Computed values

Hg₄Rb (I4/mmm, #139) by r2SCAN meta-GGA → cell volume per atom 32.0 Å3/atom
Mo₂W₂TlNa₂O₁₂ (Pmma, #51) by r2SCAN meta-GGA → cell volume per atom 12.3 Å3/atom
LiBF₄ (lithium tetrafluoroborate) (Cmcm, #63) by r2SCAN+rVV10 → cell volume per atom 9.7 Å3/atom; vs experiment: LiBF4 (P3121): volume 12.67 Å³/atom (200 K, diffraction)
NbSnAlO₆ (P4₂nm, #102) by r2SCAN meta-GGA → cell volume per atom 10.9 Å3/atom
SnPd₃Cs₂Se₆ (R-3m, #166) by r2SCAN+rVV10 → cell volume per atom 28.2 Å3/atom
SnRb₄O₄ (P2₁2₁2₁, #19) by r2SCAN meta-GGA → cell volume per atom 22.9 Å3/atom; vs experiment: SnRb4O4 (P-1): volume 22.45 Å³/atom (293 K, diffraction)
AlAu₂CoO₄ (R-3m, #166) by r2SCAN meta-GGA → cell volume per atom 11.0 Å3/atom
ordered Cs₀.₅K₀.₅I (P4/mmm, #123) by r2SCAN meta-GGA → cell volume per atom 52.9 Å3/atom